First-principles data

PBE gives MgAl2HfO6 [P4/mmm] (at 6 GPa) (remark: without LO-TO splitting) a maximum zone-center phonon frequency (no LO-TO splitting) of 894 1/cm.

PBE gives Zn2SSe [P-4m2] (+2.4% [001] uniaxial strain, lateral dimensions fixed) (remark: without LO-TO splitting) a maximum zone-center phonon frequency (no LO-TO splitting) of 262 1/cm.

PET-OMAD-S+D3(BJ) (machine-learned potential) gives Mo2Se3Te [P3m1] ((0001)-plane biaxial strain: -3%, cell clamped out of plane) (remark: without LO-TO splitting) a maximum zone-center phonon frequency (no LO-TO splitting) of 364 1/cm.

PET-OMAD-S (machine-learned potential) predicts that Nb6WC2As5 [P3m1] (remark: without LO-TO splitting) has a maximum zone-center phonon frequency (no LO-TO splitting) of 544 1/cm.

PET-OMAD-S (machine-learned potential) predicts that an ultrathin sheet of MoSeTe (uniaxial Δa/a_0 = -1.5%, with a the shortest lattice vector) (remark: without LO-TO splitting) has a maximum zone-center phonon frequency (no LO-TO splitting) of 326 1/cm.

PET-OMat-S+D3(BJ) (machine-learned potential) gives CuPt-ordered InGaP2 (remark: without LO-TO splitting) a maximum zone-center phonon frequency (no LO-TO splitting) of 354 1/cm. Measurements on InGaP2 (alloy, F-43m) find a highest zone-centre phonon of 372 cm⁻¹ (infrared transmission).

MACE-MPA-0 (machine-learned potential) predicts that Al2Ga2SiO8 [C2/m] (remark: without LO-TO splitting) has a maximum zone-center phonon frequency (no LO-TO splitting) of 829 1/cm.

PBEsol predicts that AuCu3-type ThSn3 (remark: without LO-TO splitting) has a maximum zone-center phonon frequency (no LO-TO splitting) of 141 1/cm.

SevenNet-l3i5 (machine-learned potential) predicts that VFePd3Ni3 [P-4m2] (remark: without LO-TO splitting) has a maximum zone-center phonon frequency (no LO-TO splitting) of 253 1/cm.

PET-OMAD-S (machine-learned potential) gives RbO3Br [R3m] (on the lattice of CsO3Br) (remark: without LO-TO splitting) a maximum zone-center phonon frequency (no LO-TO splitting) of 770 1/cm.

PET-OMAD-S (machine-learned potential) gives a sheet of NiPS3 (+4.5% biaxial strain in its plane) (remark: without LO-TO splitting) a maximum zone-center phonon frequency (no LO-TO splitting) of 497 1/cm.

PBEsol gives SnSiO4 [Cmmm] (+2.4% biaxial strain in the (010) plane) (remark: without LO-TO splitting) a maximum zone-center phonon frequency (no LO-TO splitting) of 790 1/cm.

SevenNet-l3i5 (machine-learned potential) gives InGa2NAs2 [P3m1] (remark: without LO-TO splitting) a maximum zone-center phonon frequency (no LO-TO splitting) of 475 1/cm.

LDA predicts that ZrTi3O8 [Cmmm] (+1.5% shear, axes [100] and [010]) (remark: without LO-TO splitting) has a maximum zone-center phonon frequency (no LO-TO splitting) of 811 1/cm.

WC predicts that Bi2O2S [I4/mmm] (remark: without LO-TO splitting) has a maximum zone-center phonon frequency (no LO-TO splitting) of 468 1/cm.

optB88-vdW predicts that hcp elemental lithium [P6_3/mmc] (biaxially strained by +1.2% in the (11-20) plane) (remark: without LO-TO splitting) has a maximum zone-center phonon frequency (no LO-TO splitting) of 308 1/cm.

SevenNet-0 (machine-learned potential) predicts that NiAg [R-3m] (remark: without LO-TO splitting) has a maximum zone-center phonon frequency (no LO-TO splitting) of 234 1/cm.

MACE-MPA-0 (machine-learned potential) predicts that La3Mn3Al2C2 [P-4m2] (remark: doubtful: it relaxed to a cell whose proportions differ from the given one's by over 8%; without LO-TO splitting) has a maximum zone-center phonon frequency (no LO-TO splitting) of 584 1/cm.

PBE gives KTaO3 (potassium metatantalate) [Pm-3m] ((001)-plane biaxial strain: +2%, cell clamped out of plane) (remark: without LO-TO splitting) a maximum zone-center phonon frequency (no LO-TO splitting) of 488 1/cm. Experiment gives unstrained KTaO3 (Pm-3m) a highest zone-centre phonon of 543 cm⁻¹ (powder, 300 K, infrared reflectivity).

PET-OMat-S (machine-learned potential) predicts that TiNiGeSi [Pmn2_1] (remark: without LO-TO splitting) has a maximum zone-center phonon frequency (no LO-TO splitting) of 359 1/cm.

PBEsol gives cubic zirconium(III) nitride (biaxially strained by +0.8% in the (001) plane) (remark: without LO-TO splitting) a maximum zone-center phonon frequency (no LO-TO splitting) of 507 1/cm.

r2SCAN gives a sheet of TiS2 (remark: without LO-TO splitting) a maximum zone-center phonon frequency (no LO-TO splitting) of 392 1/cm.

PET-OMat-S (machine-learned potential) predicts that Ni7Al2Si2 [P-6m2] (remark: without LO-TO splitting) has a maximum zone-center phonon frequency (no LO-TO splitting) of 426 1/cm.

PET-OMat-S (machine-learned potential) predicts that V2SeS [P-6m2] (remark: without LO-TO splitting) has a maximum zone-center phonon frequency (no LO-TO splitting) of 332 1/cm.

MEAM (force field) gives CaF2-type platinum dialuminide ((001)-plane biaxial strain: +2%, cell clamped out of plane) (remark: without LO-TO splitting) a maximum zone-center phonon frequency (no LO-TO splitting) of 397 1/cm.

MACE-MPA-0 (machine-learned potential) predicts that YLuPBi [R3m] (remark: without LO-TO splitting) has a maximum zone-center phonon frequency (no LO-TO splitting) of 254 1/cm.

PET-OMat-S (machine-learned potential) predicts that Ge3Si [P-4m2] (remark: without LO-TO splitting) has a maximum zone-center phonon frequency (no LO-TO splitting) of 384 1/cm.

SevenNet-l3i5 (machine-learned potential) gives RuAl (ruthenium monoaluminide) [P-6m2] (constrained to the RuIr lattice) (remark: without LO-TO splitting) a maximum zone-center phonon frequency (no LO-TO splitting) of 383 1/cm.

LDA predicts that antiperovskite Ca3NBi [Pm-3m] (remark: without LO-TO splitting) has a maximum zone-center phonon frequency (no LO-TO splitting) of 320 1/cm.

PET-OMAD-S (machine-learned potential) gives Ti2NbCN2 [Amm2] (remark: without LO-TO splitting) a maximum zone-center phonon frequency (no LO-TO splitting) of 663 1/cm.

MACE-MPA-0 (machine-learned potential) gives PbAl2ZrO6 [R32] (remark: without LO-TO splitting) a maximum zone-center phonon frequency (no LO-TO splitting) of 739 1/cm.

PBE+D3(BJ) predicts that WMoS4 [P-3m1] (remark: without LO-TO splitting) has a maximum zone-center phonon frequency (no LO-TO splitting) of 468 1/cm.